Calculated properties

| Formula | Symmetry | Case | Theory | Result | measured |
|---|---|---|---|---|---|
| emplectite BiCuS₂ | - | (100) face, film thickness 12.3 Å | DFT-PBEsol | valence band maximum below the vacuum level 4.54 eV | - |
| CuPt-ordered Ga₂PAs | R3m | (11-20) face, film thickness 4.0 Å | DFT (LDA) | electron affinity χ 3.78 eV | - |
| ThCr2Si2-type LaCo2P2 | I4/mmm | neutral La vacancy, 25-atom cell | DFT-PBEsol | electronic density of states near the Fermi level (within about 0.4 eV) 0.782 states/eV per atom; spin polarisation in the vicinity of the Fermi level 12.70 %; net spin magnetic moment per cell 3.311 μ_B; largest on-site spin moment 0.323 μ_B | - |
| ThPd2H2 | P6/mmm | (11-20) surface, 4.6 Å film | DFT-r2SCAN | extent of the slab's atomic coordinates along the surface normal 3.096 angstrom; smallest interatomic separation 1.816 angstrom | - |
| VTaMgO₆ | Amm2 | - | PBE+U | average volume per atom 16.2 A^3/atom | - |
| vacancy-ordered double perovskite SnCs₂I₆ | - | (111) face, film thickness 20.9 Å | DFT-PBE | valence band maximum below the vacuum level 5.70 eV | SnCs2I6 (Fm-3m): ionisation energy = 5.94 eV (powder, 300 K, UPS) |
| InGaAlP3 | Imm2 | neutral P vacancy (next to 2 Al and 2 Ga), 30-atom cell, from the pure elements | DFT-PBE | defect formation energy 3.81 eV | - |
| AlGaIn₂O₆ | R3 | Sn dopant on a Ga site (Sn_Ga), 1 of 4 replaced | DFT-PBEsol | substitution energy 1.69 eV | - |